With PBEsol, we obtain for the (1 0 0) surface plane of Zr2TiN2 (zirconium titanium nitride) (C2/m) (9.2 Å slab) a workfunction of 2.91 eV.
With PBEsol, we obtain for S on the O site (site 2 of 3) in huntite (CaMg3C4O12) (1-in-24 replacement) a substitutional energy of 4.25 eV.
Calculations on In on the Si site in Zr2MoSi2 (zirconium molybdenum silicide) (P4/mbm) (1-in-12 replacement) with HSE06 yield a substitutional energy of 2.63 eV.
Calculations on Sn on the Ga site (site 1 of 2) in In3GaO6 (indium gallium oxide) (R-3) (1-in-4 replacement) with PBEsol (remark: doubtful) yield a substitutional energy of 1.22 eV.
Calculations on the (100) surface of Ti4NbGa3 (I4/mmm) (8.7 Å film) with HSE06 (remark: doubtful: it includes the strain energy of another functional's geometry) yield a surface energy σ of 2.00 J m-2.
Calculations on the (11-20) surface plane of intermetallic Sc4Pd2NiZn (R-3m) (4.6 Å slab) with HSE03 yield a workfunction of 3.36 eV.
With HSE06, we obtain for the (11-20) surface of HfTaNb2C4 (R3m) (4.8 Å film) a calculated band-gap energy of 0.00 eV.
With AM05, we obtain for the (11-20) surface plane of LaNiSi2 (lanthanum nickel silicide) (R-3m) (5.9 Å slab) (remark: doubtful: it includes the strain energy of another functional's geometry) a surface energy σ of 1.47 J m-2.
Calculations on a neutral Cl vacancy (1-fold site) in a sheet of AgAuCl4 (36-atom cell) with HSE06 yield a calculated width of the largest electronic gap close to EF of 1.858 eV, a calculated HOMO-LUMO gap of 1.858 eV, a total magnetic moment per cell of 1 μB and a highest spin moment of any atom of 0.397 μB.
With optB88-vdW, we obtain for a neutral Sn monovacancy in La3PdSn3Ge2 (lanthanum palladium tin germanide) (P31m) (27 atoms per supercell) a D(E) averaged from about 0.4 eV below to about 0.4 eV above EF of 0.533 states/eV per atom.
Calculations on La2Pd2SiAs (P-6m2) with PBEsol yield a c33 of 113.7 GPa, a c44 of 38.85 GPa, a polycrystalline Poisson's ratio ν (Hill average) of 0.340, a polycrystalline P-wave velocity of 4.446 km s⁻¹, a polycrystalline shear wave velocity of 2.192 km s⁻¹ and a Debye temperature ΘD from the average sound velocity of 262.4 K.
As measured, bulk MnO2 (P42/mnm) has a band gap of 0.26 eV (powder). Calculations on the (0 0 1) surface plane of λ-manganese(IV) oxide (8.0 Å slab) with PBEsol+DMFT (remark: not the ground state) yield a calculated band-gap energy of 1.03 eV.